[DFT-r2SCAN] Au2Pd3NiIn2 (Amm2): calculated band-gap energy = 0.0 eV
[evGW@r2SCAN] orthorhombic Ga2Te5 (Cmc21), -0.8% uniaxial strain along [100]: calculated band-gap energy = 1.6 eV [observed: Ga2Te5 (I4/m): smallest direct gap 1.36 eV (film, optical absorption corrected for scattering)]
[DD-r2SCANH] C8H5ClN4 (P-1), +1% biaxial strain in the (001) plane: calculated band-gap energy = 5.4 eV
[DFT-HSE06] tetragonal In2S8Zn5 (I-4m2), +1.6% uniaxial strain along [110], other dimensions held: calculated band-gap energy = 2.6 eV [observed: unstrained In2S8Zn5 (hexagonal): band gap 2.84 eV]
[DFT-r2SCAN] Ta2Cr2AlC3 (P63/mmc): calculated band-gap energy = 0.0 eV
[DFT-HSE06] orthorhombic AuCdGa2 (Cmcm): calculated band-gap energy = 0.0 eV
[DFT-r2SCAN] rhombohedral FeLaO6Ru2 (R3), +2.4% biaxial strain in the (0001) plane: calculated band-gap energy = 0.0 eV
[BEEF-vdW] orthorhombic AuSe3ThTl (Cmcm): calculated band-gap energy = 1.7 eV
[DFT-HSE06] In3Al2GaN5As (Cm): calculated band-gap energy = 0.0 eV
[DFT-r2SCAN] rhombohedral MgO6TaV2 (R3) (remark: doubtful: the gap is so narrow that the bands may be crossed or inverted): calculated band-gap energy = 0.1 eV
[r2SCAN+SOC] tetragonal AlSnTa4 (I422): calculated band-gap energy = 0.0 eV
[DFT-r2SCAN] MnBPb (P21/m), spins parallel: calculated band-gap energy = 0.0 eV
[rev-vdW-DF2] AgC4N3 (Ima2), at 6 GPa: calculated band-gap energy = 2.8 eV
[DFT-PBEsol] Y2Au3Si (Pmm2), +1.5% biaxial strain in the (100) plane: calculated band-gap energy = 0.0 eV
[CAM-B3LYP] SrRhO6I (P312): calculated band-gap energy = 6.8 eV
[MS1] hexagonal CV (P63/mmc), started as NiAs type: calculated band-gap energy = 0.0 eV [observed: CV (NaCl type, Fm-3m): band gap 0 eV (a metal, no gap)]